First-principles data

At the r2SCAN level, substitutional Li on the Sn site (next to 3 S and 3 Te) in ordered Pb$_{2}$SnS$_{1.5}$Te$_{1.5}$ (space group P3m1, no. 156) (1 in 6) (remark: doubtful: the moment doesn't fit the electron count, so bands are partly filled on this k-mesh) shows a computed max. energy gap near E$_{F}$ of 0.561 eV and a computed energy gap between occupied and unoccupied states of 0.000 eV.
According to HSE06, a neutral In vacancy in Li2In2STe3 (space group C2) (32-atom cell) has a computed max. energy gap near E$_{F}$ of 1.070 eV, a computed energy gap between occupied and unoccupied states of 1.070 eV, a M$_{tot}$ per cell of 1 μB and a highest spin magnetic moment among all atomic sites of 0.295 μB.
Experiment gives undoped Sr2SnO4 (Cmce) an optical gap of 4.6 eV (roughly, at an unstated temperature, by optical absorption). At the HISS level, substitutional Bi on the Sn site in Sr$_{2}$SnO$_{4}$ (space group P4$_{2}$/ncm, no. 138) (1 in 4) shows a computed max. energy gap near E$_{F}$ of 2.389 eV and a computed energy gap between occupied and unoccupied states of 0.000 eV.
According to HSE06, In substituting for Hg in Ag2HgSnS2Te2 (space group C2) (1 in 4) has a computed max. energy gap near E$_{F}$ of 0.418 eV and a computed energy gap between occupied and unoccupied states of 0.000 eV.
At the MN15 level, SnZrCl$_{6}$ (space group R-3, no. 148) shows a computed max. energy gap near E$_{F}$ of 5.209 eV and a computed energy gap between occupied and unoccupied states of 5.209 eV.
According to HISS, a 2D form of CdI$_{2}$ has a computed max. energy gap near E$_{F}$ of 3.831 eV and a computed energy gap between occupied and unoccupied states of 3.831 eV.
Experiment gives CuAlSe2 (I-42d) a band gap of 2.67 eV (direct). At the HISS level, chalcopyrite CuAlSe$_{2}$ shows a computed max. energy gap near E$_{F}$ of 2.829 eV and a computed energy gap between occupied and unoccupied states of 2.829 eV.
At the HSE06 level, substitutional Nb on the Zr site (site 3 of 6) in Zr$_{6}$O$_{11}$ (space group Pmm2, no. 25) (16.7% Nb) shows a computed max. energy gap near E$_{F}$ of 2.747 eV, a computed energy gap between occupied and unoccupied states of 0.332 eV, a M$_{tot}$ per cell of 1 μB and a highest spin magnetic moment among all atomic sites of 0.607 μB.
In experiments on YVO4 (I41/amd), the optical gap is 3.78 eV (at an unstated temperature, by optical absorption, on a single crystal). According to EV93, substitutional Bi on the Y site in scheelite-type YVO$_{4}$ (1 in 4) has a computed max. energy gap near E$_{F}$ of 2.763 eV and a computed energy gap between occupied and unoccupied states of 2.763 eV.
According to OFR2, Be$_{2}$Cd$_{2}$Zn$_{3}$S$_{7}$ (space group Cm, no. 8) has a computed max. energy gap near E$_{F}$ of 2.179 eV and a computed energy gap between occupied and unoccupied states of 2.179 eV.
At the DD-r2SCANH level, Bi substituting for Ge (4-fold site) in Ge3N4 (space group I41/amd) (1 in 12) (remark: doubtful) shows a computed max. energy gap near E$_{F}$ of 0.995 eV, a M$_{tot}$ per cell of 0.000 μB and a highest spin magnetic moment among all atomic sites of 0.000 μB.
According to HSE06, substitutional P on the Se site in AuGaSe$_{2}$ (space group P4$_{2}$/m, no. 84) (1 in 16) has a computed max. energy gap near E$_{F}$ of 1.581 eV, a computed energy gap between occupied and unoccupied states of 1.581 eV, a M$_{tot}$ per cell of 1 μB and a highest spin magnetic moment among all atomic sites of 0.384 μB.
At the HSE06 level, substitutional S on the Cl site in CuH$_{3}$NCl (space group I2$_{1}$3, no. 199) (1 in 8) shows a computed max. energy gap near E$_{F}$ of 2.891 eV, a computed energy gap between occupied and unoccupied states of 0.000 eV, a M$_{tot}$ per cell of 1 μB and a highest spin magnetic moment among all atomic sites of 0.199 μB.
At the DD-r2SCANH level, cubic perovskite CsSrF$_{3}$ shows a computed max. energy gap near E$_{F}$ of 11.75 eV and a computed energy gap between occupied and unoccupied states of 11.75 eV.
At the PBE0 level, a neutral Fr vacancy (6-fold site) in Fr4IrO4 (space group C2/m) (36-atom cell) (remark: not the ground state; doubtful) shows a computed max. energy gap near E$_{F}$ of 1.719 eV and a M$_{tot}$ per cell of 11 μB.
At the vdW-DF-cx level, a neutral interstitial Cu atom in CdHg$_{2}$S$_{2}$Se (space group C2, no. 5) (24-atom cell) shows a computed max. energy gap near E$_{F}$ of 0.640 eV and a computed energy gap between occupied and unoccupied states of 0.000 eV.
Experiment gives SrTiO3 (Pm-3m) a band gap of 3.26 eV (an indirect gap, at a low temperature, by optical absorption, on a single crystal). At the mTASK level, substitutional N on the O site (5-fold site) in SrTiO$_{3}$ (space group Imma, no. 74) (4.17% N) (remark: doubtful) shows a computed max. energy gap near E$_{F}$ of 1.361 eV.
Measurements on undoped MgTe (β, wurtzite, P63mc) find a band gap of 3.49 eV (direct). According to HSE06, substitutional Hf on the Mg site in wurtzite MgTe (space group P6$_{3}$mc, no. 186) (1 in 18) has a computed max. energy gap near E$_{F}$ of 2.438 eV, a computed energy gap between occupied and unoccupied states of 0.775 eV, a M$_{tot}$ per cell of 2 μB and a highest spin magnetic moment among all atomic sites of 1.155 μB.
According to HSE06, Y2Sc3In3N8 (space group Cmm2) has a computed max. energy gap near E$_{F}$ of 2.421 eV and a computed energy gap between occupied and unoccupied states of 2.421 eV.
When undoped MgSiO3 (enstatite, Pbca) is measured, the band gap is 8.8 eV (300 K, normal-incidence specular reflectance). At the r2SCANh level, substitutional Ta on the Mg site in akimotoite (MgSiO$_{3}$) (1 in 8) shows a computed max. energy gap near E$_{F}$ of 4.791 eV, a computed energy gap between occupied and unoccupied states of 2.589 eV, a M$_{tot}$ per cell of 3 μB and a highest spin magnetic moment among all atomic sites of 1.994 μB.
At the HSE06 level, a neutral Ag interstitial in KAgCl$_{3}$ (space group C2/c, no. 15) (30-atom cell) shows a computed max. energy gap near E$_{F}$ of 2.882 eV, a computed energy gap between occupied and unoccupied states of 0.000 eV and a highest spin magnetic moment among all atomic sites of 0.314 μB.
According to HSE06, substitutional Sb on the Te site (site 1 of 2) in ordered AgGaS$_{0.5}$Te$_{1.5}$ (space group C2, no. 5) (1 in 12) (remark: doubtful) has a computed max. energy gap near E$_{F}$ of 0.594 eV.
At the HSE06 level, Ge$_{7}$S$_{3}$SeTe$_{3}$ (space group P1, no. 1) shows a computed max. energy gap near E$_{F}$ of 0.303 eV and a computed energy gap between occupied and unoccupied states of 0.303 eV.
At the HSE06 level, Ga$_{6}$AlP$_{7}$ (space group Imm2, no. 44) shows a computed max. energy gap near E$_{F}$ of 2.284 eV and a computed energy gap between occupied and unoccupied states of 2.284 eV.